Calculated properties

At the SevenNet-l3i5 (machine-learned potential) level, K2ZnGeO4 [I-4] shows a V/N of 16 Å³ per atom.
According to B3LYP+SOC, HgMg3Se3Te [P3m1] ((11-20) biaxial strain, ε = -1.2%) has a V/N of 29 Å³ per atom.
According to r2SCAN, SrAgBi [I4_1md] (under 1 GPa pressure) has a V/N of 31 Å³ per atom. When SrAgBi (P63/mmc) at ambient pressure is measured, the volume is 29.10 Å³/atom (diffraction).
At the r2SCAN+D3(BJ)-ATM level, Ca2Sn3O8 [C2/m] shows a V/N of 14 Å³ per atom.
According to PBEsol, MgCdSe2 [R3m] ([0001] axis strained uniaxially by -2.4%) has a V/N of 27 Å³ per atom.
At the r2SCAN+rVV10 level, TaNbO2Br4I2 [Cm] ([001] axis strained uniaxially by +0.8%) shows a V/N of 28 Å³ per atom.
According to rVV10, In2GaAl3Se3S3 [P31m] has a V/N of 25 Å³ per atom.
At the PBEsol level, β-HgS [F-43m] ([001] axis strained uniaxially by -0.5%) shows a V/N of 26 Å³ per atom. Measurements on unstrained HgS (F-43m) find a volume of 25.05 Å³/atom (diffraction).
According to GAM, CuZr3N [Pmmm] has a V/N of 18 Å³ per atom.
At the r2SCAN level, Na4Pt2S2TeSe [Cm] shows a V/N of 23 Å³ per atom.
At the vdW-DF-cx level, Sn5SSe3Te [I4mm] shows a V/N of 28 Å³ per atom.
At the SevenNet-0 (machine-learned potential) level, LuCo4Ga [F-43m] shows a V/N of 13 Å³ per atom.
At the r2SCAN level, InYO2 [R-3m] shows a V/N of 17 Å³ per atom.
According to MACE-MPA-0 (machine-learned potential), Mg4ZnSSe4 [R3m] has a V/N of 26 Å³ per atom.
At the r2SCAN level, B1 ZnO ([111] axis strained uniaxially by -0.5%) shows a V/N of 10 Å³ per atom. When unstrained ZnO (P63mc) is measured, the volume is 11.90 Å³/atom (298 K, diffraction).
At the PBEsol level, Sc2Au4ZnGa [P4/mmm] shows a V/N of 17 Å³ per atom.
At the HSE03 level, α-Ti [P63/mmc] shows a V/N of 17 Å³ per atom. Experimentally, it has a volume of 17.66 Å³/atom (diffraction).
According to PBEsol, HfWSi [Pnma] has a V/N of 16 Å³ per atom.
At the r2SCAN level, Mg3ZnSe4 [Cmmm] shows a V/N of 20 Å³ per atom.
According to HSE06, Ti2MoC2Si [P-6m2] has a V/N of 12 Å³ per atom.
According to PBEsol, LaCu2Zn2 [I4/mmm] ((110) biaxial strain, ε = +2%) has a V/N of 18 Å³ per atom.
At the BEEF-vdW level, Ba2Rh2Si3Ge3 [C2] ([001] axis strained uniaxially by -1.5%) shows a V/N of 21 Å³ per atom.
At the optPBE-vdW level, ZrTi2VGe2 [P4mm] shows a V/N of 17 Å³ per atom.
At the PET-MAD-S 1.6 (machine-learned potential) level, Cd2Pd3Si [R-3m] shows a V/N of 17 Å³ per atom.